First-principles data

As measured, Ni3Sn (Fm-3m) has a volume of 13.37 Å³/atom (diffraction). With MACE-MPA-0 (machine-learned potential), we obtain for Ni₃Sn (Pmmn, No. 59) a V/N of 12.9 Å^3/atom.
Calculations on AlAs₅Ga₃Tl (R3m, No. 160) with PET-MAD-S 1.6+D3(BJ) (machine-learned potential) yield a formation enthalpy of -0.34 eV atom⁻¹.
Calculations on ClCsGeI₂ (Pmmm, No. 47) with PET-OMat-S (machine-learned potential) yield an arithmetic mean of the Voigt and Reuss shear moduli of 8.73 GPa, a Young's modulus (Voigt–Reuss–Hill average) of 22.47 GPa, a Poisson's ratio (Hill) of 0.287, a longitudinal acoustic velocity (polycrystalline average) of 2.643 km/s, a polycrystalline transverse sound velocity of 1.444 km/s and a Θ_D (elastic) of 141.1 K.
Calculations on Zn3In2O6 (R3m) with r2SCAN (remark: doubtful: it includes the strain energy of another functional's geometry) yield a formation enthalpy of -1.68 eV atom⁻¹.
With WC, we obtain for CHfNTi (P4/mmm, No. 123) a calculated band gap of 0.00 eV.
With r2SCAN+D3(BJ), we obtain for InB3N3P (Pmm2) a calculated direct band gap of 0.504 eV.
With r2SCAN, we obtain for RuBiO3 (Pm-3m) a V/N of 12.3 Å^3/atom.
Calculations on Be₃CoMnZn₃ (P4̄m2, No. 115) with MACE-MPA-0 (machine-learned potential) yield an arithmetic mean of the Voigt and Reuss shear moduli of 53.90 GPa, a Young's modulus (Voigt–Reuss–Hill average) of 142.9 GPa, a C11 of 159.4 GPa, a C12 of 126.2 GPa, a C13 of 120.4 GPa and a C33 of 178.3 GPa.
Calculations on Al₂CoRu (P4/mmm, No. 123) with PBEsol (remark: without LO-TO splitting) yield a top zone-centre optical mode of 387 cm⁻¹.
Calculations on Zr4MoC5 (R-3m) with PBEsol yield a V/N of 12.1 Å^3/atom.
With LDA, we obtain for PtS₂Se₂Ta (P3̄m1, No. 164) (-1% isotropic strain within the (0001) plane) a mean density of states in a window of roughly ±0.2 eV centred on E_F of 0.346 states/eV per atom.
With PBEsol, we obtain for AlInPSb (Pmm2, No. 25) (at 2 GPa) a cell parameter a of 5.181 Å, a lattice parameter b of 5.207 Å, a c lattice constant of 3.118 Å, a theoretical density of 5.815 g/cm³ and a mean nearest-neighbour distance of 2.679 Å.
When unstrained VBO3 (R-3c) is measured, the volume is 8.64 Å³/atom (diffraction). Calculations on calcite-type VBO3 (R-3c) (+1% biaxial strain in the (0001) plane) with MACE-MPA-0 (machine-learned potential) yield a V/N of 9.5 Å^3/atom.
Experimentally, unstrained KTaO3 (Pm-3m) has a highest zone-centre phonon of 543 cm⁻¹ (powder, 300 K, infrared reflectivity). With PBE, we obtain for KTaO3 (Pm-3m) (+2% biaxial strain in the (001) plane) (remark: without LO-TO splitting) a top zone-centre optical mode of 507 cm⁻¹.
Calculations on CdMgSe₂ (P3m1, No. 156) with PBE yield a min. optical phonon freq. at Γ (imag. as negative) of 44.90 cm⁻¹, an average electronic part of the relative permittivity of 5.843 and a polarization-averaged long-wavelength refractive index of 2.417.
With PBEsol, we obtain for Ni2Cu (I4/mmm) (+2% biaxial strain in the (001) plane) a mean density of states in a window of roughly ±0.2 eV centred on E_F of 1.433 states/eV per atom, an avg. Fermi velocity v_F of 2.211 10⁵ m/s, a DOS spin polarization near E_F of -71.02 %, a largest single-site spin moment (m_max) of 0.458 μB, a strain energy of 4.929 meV/atom and a half-trace of the in-plane stress tensor (compression negative) of 3.552 GPa.
Calculations on GeHfIn₂O₇ (Cm, No. 8) with HSE06@PBE yield a calculated band gap of 4.14 eV.
Calculations on W3Hf2Si10 (C2/m) (on the lattice of W3Mo2Si10) with r2SCAN yield a mean density of states in a window of roughly ±0.4 eV centred on E_F of 0.234 states/eV per atom.
Experiment gives InLiO2 (tetragonal, α-LiFeO2 type, I41/amd) at ambient pressure a = 4.316, c = 9.347 Å (X-ray diffraction). With PBEsol, we obtain for alpha-LiFeO2-type InLiO₂ (at 20 GPa) a cell parameter a of 4.225 Å, a c lattice constant of 8.457 Å, a theoretical density of 6.764 g/cm³, a mean nearest-neighbour distance of 2.098 Å, a minimum distance from In to its nearest neighbors of 2.113 Å and a maximum distance from In to its first-shell neighbors of 2.136 Å.
Calculations on S₂Se₂SnZr (P3m1, No. 156) (-1% strain applied along the [11̄00] axis) with LDA (remark: doubtful: the gap is so narrow that the bands may be inverted) yield a directionally averaged hole effective mass (harmonic mean) of 0.274 mₑ.
With r2SCAN, we obtain for HfMoN₂ (P6̄m2, No. 187) a V/N of 12.6 Å^3/atom.
Calculations on CuPt-ordered As₂GaIn (R3m, No. 160) (under biaxial strain of -1.5% in the (0001) plane, other dimensions fixed) with PBE yield a mean nearest-neighbour distance of 2.518 Å, a minimum distance from In to its nearest neighbors of 2.603 Å and a maximum distance from In to its first-shell neighbors of 2.660 Å.
With PBE, we obtain for Pt₄SSe₅Te₂ (P3m1, No. 156) a calculated band gap of 0.00 eV.
Calculations on HfMoSe4 (P-4m2) with PBE yield a V/N of 22.2 Å^3/atom.
Calculations on AgCLiSe₃ (Cc, No. 9) (at 3 GPa) with PBE yield a calculated direct band gap of 1.230 eV.
Calculations on BaGe₂MgO₈Sr₂ (P3̄m1, No. 164) with SevenNet-0+D3(BJ) (machine-learned potential) yield a C44 of 46.27 GPa, a Poisson's ratio (Hill) of 0.265, a longitudinal acoustic velocity (polycrystalline average) of 5.679 km/s, a polycrystalline transverse sound velocity of 3.213 km/s and a Θ_D (elastic) of 440.8 K.
With r2SCAN, we obtain for HfSe₈Zr₃ (P4̄m2, No. 115) (at 2 GPa) a V/N of 23.5 Å^3/atom.
Experiment gives CSi (F-43m) a smallest direct gap of 6.0 eV (3C, 298 K). Calculations on β-CSi with LDA yield a calculated direct band gap of 4.533 eV.
With WC, we obtain for Fe₂GaO₄ (Imma, No. 74) (-1% isotropic strain within the (100) plane) (remark: doubtful) a mean density of states in a window of roughly ±0.4 eV centred on E_F of 0.529 states/eV per atom and a DOS spin polarization near E_F of 8.87 %.
Calculations on elpasolite Cl₆Cs₂LaLi with PBE (remark: without LO-TO splitting) yield a top zone-centre optical mode of 260 cm⁻¹.
When PdS2 (Pbca) is measured, the volume is 18.99 Å³/atom (diffraction). Calculations on PdS₂ (Pbca, No. 61) with PBE+D3(BJ) yield a V/N of 18.2 Å^3/atom.
With revPBE, we obtain for Mo₂O₉W (P3̄m1, No. 164) (remark: doubtful: it includes the strain energy of another functional's geometry) a formation enthalpy of -1.80 eV atom⁻¹.